First-principles data

## B2 RhAl, (001) in-plane biaxial strain of -0.75%
r²SCAN results
DOS within ~0.2 eV of EF: 0.274 states/eV per atom
mean Fermi velocity ⟨vF⟩: 5.685 10⁵ m/s
E_strain: 1.791 meV atom⁻¹
mean biaxial stress (tension positive): -2.770 GPa

## C8H5NiS5 in P21, at 3 GPa
r2SCAN+D3(BJ) results
average volume per atom: 12.0 A^3/atom
experiment: C8H5NiS5 (P21) at ambient pressure: volume 14.36 Å³/atom (293 K, diffraction)

## Ti3Si5Ge in C2, -2.25% uniaxial strain along [100]
r²SCAN results
DOS within ~0.2 eV of EF: 0.387 states/eV per atom
E_strain: 7.311 meV atom⁻¹
uniaxial stress σ (positive in tension): -7.443 GPa

## tetragonal Mg3Lu4Al in P4/mmm, (001) in-plane biaxial strain of +2.4%
PET-OMat-S (machine-learned potential) results
E_strain: 4.240 meV atom⁻¹
mean biaxial stress (tension positive): 1.250 GPa